formula & space group & system & functional & remark & calculated Eg [eV] & experiment \\
\hline
(001)-oriented Zn2AuLa surface & Cmcm, no. 63 & 10.1 Å thick & HSE06 & - & 0.00 & - \\
(001)-oriented Sn2Ca4N surface & I41/amd, no. 141 & 21.5 Å thick & HSE06 & - & 0.00 & - \\
(11-20)-oriented SnLiBr3 surface & R3c, no. 161 & 7.2 Å thick & PBEsol & - & 2.98 & - \\
zircon-type ScVO4 & I41/amd & (110) surface, 4.8 Å film & HSE06 & - & 4.40 & bulk ScVO4 (I41/amd): optical gap 3.49 eV (77 K, lowest band of the luminescence excitation spectrum) \\
V2HgCdO6 & P1, no. 1 & - & HSE06+D3(BJ) & - & 1.53 & - \\
LiNa4SbO5 & Cm, no. 8 & - & N12 & - & 2.18 & - \\
(100)-oriented AgMgSr surface & P4/nmm, no. 129 & 11.3 Å thick & HSE06 & - & 0.00 & - \\
(010)-oriented MoW4Ta2 surface & Cm, no. 8 & 9.0 Å thick & HSE06 & - & 0.00 & - \\
(010)-oriented InGeTe3 surface & P21/m, no. 11 & 8.5 Å thick & WC & - & 0.00 & - \\
AlRh4Mg2Si & P4/mmm, no. 123 & - & PBEsol & - & 0.00 & - \\
(10-10)-oriented In3CuPt2La3 surface & P-62m, no. 189 & 20.0 Å thick & HSE06 & - & 0.00 & - \\
(001)-oriented Zr2HfSc surface & Pnma, no. 62 & 12.8 Å thick & r2SCAN & - & 0.00 & - \\
Al5Ir3Co2 & C2/m, no. 12 & - & PBEsol & - & 0.00 & - \\
(100)-oriented Zn2Cd3SeTe4 surface & I-4m2, no. 119 & 8.8 Å thick & HSE06 & - & 2.10 & - \\
Ga2NP & Cm, no. 8 & - & r2SCAN+rVV10 & doubtful: the gap is so narrow that the bands may be crossed or inverted & 0.13 & - \\
(100)-oriented Sn2Pb3Se2Te3 surface & C2/m, no. 12 & 19.1 Å thick & PBEsol & doubtful: the gap is so narrow that the bands may be crossed or inverted & 0.09 & - \\